BaTi2O5 in C2/m by PBE → me* 0.86 m₀
orthorhombic CdSnO3 by PBE+D3(BJ) → formation enthalpy -1.56 eV per atom
hexagonal WReTe4 in #187 by rev-vdW-DF2 → mass density 9.489 g/cm^3, average distance from each atom to its closest neighbor 2.720 Å, cell length a 3.599 Å, lattice parameter c 13.74 Å, mean bond length between the W site and its 6 nearest neighbours 2.748 Å
Al4TeSeS2, 2D form by PBE+D3(BJ) (remark: doubtful) → valence band maximum below the vacuum level 5.24 eV
β-Sn3N4 in #176 by PET-OMat-S+D3(BJ) (machine-learned potential) → bulk modulus B 113 GPa; vs lab value: Sn3N4 (Fd-3m): bulk modulus = 158 GPa (powder, high-pressure X-ray diffraction in argon)
hexagonal WOSe in #187 by rev-vdW-DF2 → cell length a 3.031 Å, lattice parameter c 11.85 Å, mass density 9.822 g/cm^3, average distance from each atom to its closest neighbor 2.314 Å, shortest center-to-vertex distance in the W coordination polyhedron 2.118 Å, maximum distance from W to its first-shell neighbors 2.510 Å
cubic Zn3As2 in #224 by PBEsol → V/N 19.9 Å³ per atom; vs lab value: volume = 19.61 Å³/atom (diffraction)
RhNiAl2 in P4/mmm, -3.6% biaxial strain in the (001) plane by r²SCAN → DOS near EF (about ±0.2 eV) 0.328 states/eV per atom, ⟨vF⟩ 5.909 10⁵ m/s, strain energy per atom 18.58 meV/atom, average in-plane normal stress (+ tensile, − compressive) -6.432 GPa